We ran r²SCAN on monoclinic Ga$_{2}$Te$_{3}$ (digallium tritelluride) (space group No. 9) and found that its bulk modulus is 27 GPa.
We ran r²SCAN on monoclinic LiPd$_{5}$ (space group No. 12) and found that its bulk modulus is 150 GPa.
When fingerite (Cu$_{11}$V$_{6}$O$_{26}$) is calculated with r2SCAN+U, the bulk modulus is 79 GPa.
When orthorhombic Zr$_{2}$Ni$_{2}$Pd (space group No. 71) is calculated with r²SCAN, the bulk modulus is 158 GPa.
We ran r2SCAN+rVV10 on Pb7TeBr12 (space group R-3) and found that its bulk modulus is 11 GPa.
We ran r²SCAN on cubic Gd$_{3}$MgO (space group No. 221) and found that its bulk modulus is 67 GPa.
We ran r2SCAN+rVV10 on rhombohedral In$_{3}$Se$_{4}$ (space group No. 166) and found that its bulk modulus is 41 GPa.
We ran r²SCAN on TmMn6Ga2Sn4 (space group P6/mmm) and found that its bulk modulus is 68 GPa.
In the lab, NaInSi2O6 (C2/c) shows a bulk modulus of 109 GPa (single crystal, single-crystal X-ray diffraction in a diamond anvil cell to 7.83 GPa). We ran r2SCAN+rVV10 on NaInSi2O6 (space group C2/c) and found that its bulk modulus is 112 GPa.
When hexagonal Y$_{2}$MoRu$_{3}$ (space group No. 194) is calculated with r2SCAN+rVV10, the bulk modulus is 173 GPa.
We ran r²SCAN on tetragonal BaAg$_{2}$O$_{2}$ (space group No. 141) and found that its bulk modulus is 67 GPa.
We ran r²SCAN on Li2MgGeO4 (space group Pmn21) and found that its bulk modulus is 91 GPa.
When tetragonal CaMg$_{6}$MnO$_{8}$ (space group No. 123) is calculated with r2SCAN+U, the bulk modulus is 154 GPa.
When tetragonal Au$_{2}$HgIn$_{2}$Sn (space group No. 115) is calculated with r²SCAN, the bulk modulus is 68 GPa.
When tetragonal ordered ZnSe$_{0.8}$S$_{0.2}$ (space group No. 82) is calculated with r²SCAN, the bulk modulus is 68 GPa.
We ran r²SCAN on tetragonal SmAgIn$_{2}$ (space group No. 139) and found that its bulk modulus is 67 GPa.
When hexagonal SrAgAs (space group No. 194) is calculated with r²SCAN, the bulk modulus is 55 GPa.
We ran r2SCAN+rVV10 on tetragonal CaPbTe$_{2}$ (space group No. 141) and found that its bulk modulus is 43 GPa.
When orthorhombic Au$_{2}$ZnAl$_{2}$ (space group No. 59) is calculated with r²SCAN, the bulk modulus is 117 GPa.
We ran r²SCAN on orthorhombic BaNi$_{5}$Sb$_{3}$ (space group No. 63) and found that its bulk modulus is 106 GPa.
When Tl3GeTe3 (space group P-1) is calculated with r²SCAN, the bulk modulus is 15 GPa.
We ran r2SCAN+rVV10 on orthorhombic Ba$_{2}$Sn$_{2}$Bi (space group No. 65) and found that its bulk modulus is 35 GPa.
We ran r2SCAN+rVV10 on hexagonal Y$_{10}$Ga$_{3}$Te$_{3}$ (space group No. 189) and found that its bulk modulus is 68 GPa.
When Na5Ca2 (space group I4/mmm) is calculated with r²SCAN, the bulk modulus is 9 GPa.